Calculated properties

r2SCAN predicts that MgCdTe$_{2}$ in C2/m has a formation energy of -0.67 eV per atom.

HSE06 predicts that Hf2Zr2C2SeS in P-6m2 (1 + 1 superlattice) has a formation energy of -1.44 eV per atom.

r2SCAN gives B2 MnRh a volume of 13.8 Å³ per atom. In experiments on it, the volume is 14.10 Å³/atom (diffraction).

r2SCAN predicts that MoWGe$_{4}$ in Cmmm ((1+1) SL) has a density of 10.48 g/cm³, a mean distance to the nearest neighbour of 2.667 Å, a lattice constant a of 4.698 Å, a lattice constant b of 8.185 Å, a lattice constant c of 4.699 Å and a mean distance from W to its 10 nearest neighbours of 2.712 Å.

r2SCAN predicts that CdHgSe$_{2}$ in R$\bar{3}$m has a density of states within about 0.4 eV of the Fermi level of 0.379 states/eV per atom.

PBEsol gives Y$_{3}$Sc$_{3}$Zn$_{2}$N$_{2}$ in R$\bar{3}$m ((1+1) SL) a density of states within about 0.4 eV of the Fermi level of 0.821 states/eV per atom, a shear modulus (Hill average) of 69.63 GPa, a Young's modulus (Hill average) of 168.8 GPa, a Poisson's ratio (Hill average) of 0.212, a longitudinal speed of sound in a polycrystal of 6.183 km/s and a transverse speed of sound in a polycrystal of 3.736 km/s.

r2SCAN predicts that cubic CaGeO$_{3}$ perovskite in Pm$\bar{3}$m has a mean electron effective mass of 0.23 electron masses.

r2SCAN predicts that Hf$_{4}$Fe$_{3}$Ir in P4/mmm has a net magnetic moment of 0.15 μB per atom.

HSE06 gives TiNbAl$_{2}$ in P4/mmm ((3+3) SL) a computed band gap of 0.00 eV.

LDA+U gives Nd2CdHg in P4/mmm (1 + 1 superlattice) (remark: doubtful: the run may have ended in a false, metastable or unconverged electronic or spin state) a net magnetic moment of 2.08 μB per atom.

B3LYP gives Ga$_{2}$Se$_{2}$Te in I4$_{1}$md a computed band gap of 2.95 eV.

PBEsol predicts that CrMnAsP in P2$_{1}$ ((2+2) SL) has a mean distance from As to its 8 nearest neighbours of 2.532 Å and a mean distance from P to its 8 nearest neighbours of 2.416 Å.